First-principles data

When HfTaNbN₃ (Imm2, orthorhombic) (pressurized to 16 GPa) is calculated with RPBE, the density of states within about 0.2 eV of the Fermi energy is 0.327 states/eV per atom. We ran BLYP on IrCoSi4 (P4/mmm) and found that its density of states within about 0.2 eV of the Fermi energy is 0.338 states/eV per atom. When Ru₃PtPdNi (Pmm2, orthorhombic) (using the Fe₃PtPdNi cell parameters) is calculated with PBEsol, the density of states within about 0.2 eV of the Fermi energy is 1.308 states/eV per atom. When MnNi4Co5 (P3m1) is calculated with PBEsol, the density of states within about 0.2 eV of the Fermi energy is 1.236 states/eV per atom, the spin polarisation in the vicinity of the Fermi level is -45.11 % and the maximum local spin moment is 1.712 μB. We ran PBEsol on O'3-NaNiO₂ (-2.4% biaxial strain parallel to (001)) and found that its density of states within about 0.2 eV of the Fermi energy is 0.256 states/eV per atom, its Fermi velocity averaged over the Fermi surface is 1.418 10⁵ m/s, its spin polarisation in the vicinity of the Fermi level is 90.96 %, its maximum local spin moment is 0.700 μB, its E_strain is 10.99 meV per atom and its half-trace of the in-plane stress tensor (compression negative) is -7.586 GPa. In experiments on unstrained NaNiO2 (monoclinic Jahn-Teller distorted layered structure, C2/m), the ordered moment is 1 μB (powder, for Ni, neutron diffraction). When Cr₂HfAlN₄ (P2/m, monoclinic) is calculated with WC, the density of states within about 0.2 eV of the Fermi energy is 0.180 states/eV per atom, the spin polarisation in the vicinity of the Fermi level is -68.49 % and the maximum local spin moment is 2.143 μB. We ran PBEsol on NiWMo₂ (Cmm2, orthorhombic) and found that its density of states within about 0.2 eV of the Fermi energy is 0.779 states/eV per atom and its Fermi velocity averaged over the Fermi surface is 4.662 10⁵ m/s. We ran WC on TaTiO₄ (Cmmm, orthorhombic) (-0.75% biaxial strain parallel to (100)) and found that its density of states within about 0.2 eV of the Fermi energy is 0.533 states/eV per atom, its spin polarisation in the vicinity of the Fermi level is 44.54 % and its maximum local spin moment is 0.417 μB.